First-principles data

NiAgCu4Al2 [R3m] (-0.8% uniaxial strain along [11-20]) was studied in PET-OMat-S (machine-learned potential), where its volume equals 13.0 Å3/atom.
When HgS (F-43m) is measured, the volume is 25.05 Å³/atom (diffraction). Within PBE, β-mercury sulfide [F-43m] is found to have a volume of 27.1 Å3/atom.
Experimentally, unstrained Cu (Fm-3m) has a volume of 11.49 Å³/atom (180 K, diffraction). hcp copper [P63/mmc] (uniaxial strain ∥ [11-20]: +3%) was studied in r2SCAN, where its volume equals 11.7 Å3/atom.
Within r2SCAN, K2ClBr [R-3m] is found to have a volume of 33.5 Å3/atom.
Within SCAN, Cd2Zn2S3Se [P3m1] is found to have a volume of 23.0 Å3/atom.
CdHg4S5 [R3m] (-2.4% equibiaxial strain in (0001)) was studied in SevenNet-l3i5 (machine-learned potential), where its volume equals 26.2 Å3/atom.
Pt10Sn3Zn3 [Amm2] was studied in PBEsol, where its volume equals 15.7 Å3/atom.
Cl6Cs2CuDy [Fm-3m] was studied in PBEsol, where its volume equals 27.0 Å3/atom.
Within r²SCAN+D3(BJ), HfPtS2Se2 [P3m1] (uniaxial strain ∥ [1-100]: +2%) is found to have a volume of 22.5 Å3/atom.
Al2GaN2P [P21] was studied in PBE, where its volume equals 13.7 Å3/atom.
Within revPBE, LaInSb [I41md] is found to have a volume of 32.7 Å3/atom.
AgCrSSe [R3m] (at 6 GPa) was studied in MACE-MPA-0 (machine-learned potential), where its volume equals 18.7 Å3/atom.
Within PBE+U, CsKMnF5 [C2/m] is found to have a volume of 18.3 Å3/atom.
BiIn2Sb [R3m] was studied in PBE+D3(BJ), where its volume equals 37.0 Å3/atom.
In experiments on unstrained SiC (F-43m), the volume is 10.35 Å³/atom (diffraction). 3C-silicon carbide (+1% equibiaxial strain in (111)) was studied in r2SCAN, where its volume equals 10.6 Å3/atom.
As measured, unstrained AlCu (C2/m) has a volume of 14.03 Å³/atom (diffraction). Within AM05, AlCu [P-6m2] (uniaxial strain ∥ [1-100]: -2%) is found to have a volume of 13.1 Å3/atom.
When ZnSiO3 (C2/c) is measured, the volume is 11.05 Å³/atom (diffraction). zinc metasilicate (ZnSiO3) [Imm2] was studied in rigid-ion Morse (force field), where its volume equals 9.1 Å3/atom.
Measurements on Bi2Fe2Ga2O9 (Pbam) find a volume of 13.39 Å³/atom (diffraction). Within PBE+U, mullite-type Bi2Fe2Ga2O9 is found to have a volume of 13.9 Å3/atom.
Within PBE, Al2NP [P3m1] (under 20 GPa) is found to have a volume of 13.3 Å3/atom.
When unstrained MnNi (Pm-3m) is measured, the volume is 13.23 Å³/atom (diffraction). B2 MnNi [Pm-3m] (-1.2% equibiaxial strain in (110)) was studied in PBE (remark: not the ground state), where its volume equals 12.0 Å3/atom.
Within PBEsol, Sc2TiBiO6 [R3] is found to have a volume of 12.3 Å3/atom.
Within PBEsol, L12 hafnium trialuminide [Pm-3m] is found to have a volume of 16.7 Å3/atom.
MgFeO2 [P4/mmm] was studied in SevenNet-l3i5 (machine-learned potential), where its volume equals 11.4 Å3/atom.
Hf3P2SSe2 [Amm2] (under 1.5 GPa) was studied in PBE, where its volume equals 20.0 Å3/atom.
When unstrained PdSi (Pnma) is measured, the volume is 14.65 Å³/atom (diffraction). Within PBEsol, orthorhombic palladium monosilicide (+0.8% equibiaxial strain in (010)) is found to have a volume of 14.7 Å3/atom.
Experimentally, unstrained GaP (F-43m) has a volume of 20.24 Å³/atom (diffraction). Within PET-OMat-S (machine-learned potential), wurtzite gallium phosphide [P63mc] (-0.75% equibiaxial strain in (0001)) is found to have a volume of 20.6 Å3/atom.
NaGe5 [P-421m] (-1% uniaxial strain along [110]) was studied in LDA, where its volume equals 19.9 Å3/atom.
Mg3Te8Zn5 [Pmm2] (Pmm2 ordered phase, 25% dissimilar pairs) was studied in PBEsol, where its volume equals 29.9 Å3/atom.
In the lab, Si (Fd-3m) shows a volume of 20.02 Å³/atom (298 K, diffraction). hexagonal diamond silicon was studied in modified Tersoff (force field), where its volume equals 20.1 Å3/atom.
Ta2NiS5 [Cmcm] (-0.5% biaxial strain in the (010) plane) was studied in PET-OMAD-S+D3(BJ) (machine-learned potential), where its volume equals 17.5 Å3/atom.
Within SevenNet-0 (machine-learned potential), Al2Co [P-3m1] is found to have a volume of 13.7 Å3/atom.
Within r2SCAN, SiGe [R3m] is found to have a volume of 21.3 Å3/atom.